Simulation summary

Task: estimate the PBEsol result for CuPd (R-3m, no. 166) (remark: doubtful).
Answer: density of states N(E) averaged over approximately E_F ± 0.4 eV 0.652 states/eV per atom

Q: What does PBEsol give for double perovskite Sr2NiWO6 (I4/m, no. 87) (remark: doubtful)?
A: The maximum spin magnetic moment on a single atom is 1.565 μB.
Experimentally, it has an ordered moment of 1.9 μB (tetragonal B-site ordered double perovskite, for Ni, 1.5 K, neutron powder diffraction).

Q: What does LDA give for a (001)-oriented CoNi2Si6 surface (Immm, no. 71) (17.0 Å film)?
A: The calculated band-gap energy is 0.00 eV.

Q: What does LDA give for HfZrMo4 (F-43m, no. 216)?
A: The density of states N(E) averaged over approximately E_F ± 0.4 eV is 0.604 states/eV per atom.

Q: What does PBE give for a (11-20)-oriented In2PSb surface (R3m, no. 160) (8.8 Å film)?
A: The ionization energy is 4.83 eV.

Task: estimate the LDA result for InGa3SbP3 (R3m, no. 160).
Answer: Vickers hardness (empirical model) 6.152 GPa, polycrystalline longitudinal sound velocity 5.106 km s⁻¹, polycrystalline shear wave velocity 2.881 km s⁻¹ and elastic-constant Debye temperature T_D 336.6 K

Q: What does PBE+D3(BJ) give for a substitutional Br impurity at the Te site in Hf2SSe2Te (P3m1, no. 156) (11.1% Br) (remark: doubtful)?
A: The density of states N(E) averaged over approximately E_F ± 0.4 eV is 0.193 states/eV per atom.

Q: What does PBEsol give for N substituting for O (site 2 of 3) in SnSi2O6 (C2) (1 in 24)?
A: The total spin magnetic moment of the cell is 1 μB and the maximum spin magnetic moment on a single atom is 0.488 μB.

Task: estimate the EAM (force field) result for Ni2Cu5 (C2/m, no. 12).
Answer: bulk modulus B 151 GPa

Q: What does SevenNet-0+D3(BJ) (machine-learned potential) give for La3GdPt4Bi4 (P-43m, no. 215)?
A: The bulk modulus B is 86 GPa.

Task: estimate the PBEsol result for the (110) surface of Ta (Im-3m) (7.0 Å film).
Answer: specific surface energy 2.60 J m⁻²
As measured, Ta (bcc, Im-3m) has a mean surface energy of 2.8 J/m².

Q: What does WC give for a (001)-oriented Li2AgSn2 surface (I4_1/amd, no. 141) (5.0 Å film)?
A: The work function is 3.32 eV.